| Formula | Symmetry | System | Method | Remark | Result | measured |
|---|---|---|---|---|---|---|
| WP | P-6m2 | at 10 GPa | AM05 | - | mean atomic volume 13.6 A^3/atom | WP (Pnma) at ambient pressure: volume 14.39 Å³/atom (diffraction) |
| MnIrCoNi5 | No. 47 | - | SevenNet-0 (machine-learned potential) | - | mean atomic volume 11.5 A^3/atom | - |
| In2PI | No. 187 | - | rev-vdW-DF2 | - | mean atomic volume 38.0 A^3/atom | - |
| Sn2CGe | P-4m2 | - | SevenNet-l3i5 (machine-learned potential) | - | bulk elastic modulus 72 GPa | - |
| Na2MgZnAs2 | No. 115 | - | GGA-PBEsol | - | computed minimum vertical band gap 0.520 eV | - |
| MnZn6 | No. 65 | - | PET-OMat-S (machine-learned potential) | - | Hill shear modulus 40.47 GPa; VRH-averaged elastic modulus E 102.7 GPa; frequency of the highest optical mode at Γ in the computed cell 259.7 cm-1; Poisson's ratio (Voigt–Reuss–Hill average) 0.269; polycrystalline P-wave velocity 4.303 km/s; polycrystalline transverse sound velocity 2.418 km/s | - |
| TaW4 | No. 69 | - | WC | doubtful: it includes the strain energy of another functional's geometry | enthalpy of formation -0.05 eV/atom | - |
| CuPt-ordered InAlP2 | R3m | -3% biaxial strain in the (0001) plane | PBEsol+D3(BJ) | - | mean atomic volume 21.3 A^3/atom | - |
| 2H-molybdenum ditelluride | No. 194 | ε_[11-20] = +1.5%, uniaxial | GW (G0W0 from PBEsol) | - | computed minimum vertical band gap 1.187 eV | MoTe2 (P63/mmc): smallest direct gap 1.06 eV (roughly, as the A exciton's energy, at an unstated temperature, by spectroscopic ellipsometry, on exfoliated multilayer flakes) |
| calcite-type nickel(II) carbonate | - | +1% (0001) biaxial strain, out-of-plane dimension fixed | GGA-PBEsol | - | computed minimum vertical band gap 1.469 eV | - |
| Cs2LiInCl6 | No. 123 | - | GGA-PBEsol | doubtful: the differences between the cells may be largely numerical noise or rounding | electron effective mass m* 0.60 m0 | - |
| WTiS2Se2 | P-6m2 | - | GFN1-xTB (tight binding) | - | mean atomic volume 17.6 A^3/atom | - |
| W2Mo3 | C2/m | +1.5% uniaxial strain along [100], other dimensions held | GGA-PBE | - | density of states N(E) averaged over approximately EF ± 0.2 eV 0.551 states/eV per atom | - |
| In8SeSTe6 | Cmm2 | -1.5% uniaxial strain along [010] | GGA-PBE | - | mean atomic volume 32.3 A^3/atom | - |
| Hf2VN3 | P-3m1 | - | MACE-MPA-0 (machine-learned potential) | - | lowest optical phonon frequency at Γ (imaginary shown as negative) 62.23 cm-1 | - |
| WMo3S12 | No. 6 | - | rVV10 | - | electron effective mass m* 2.16 m0 | - |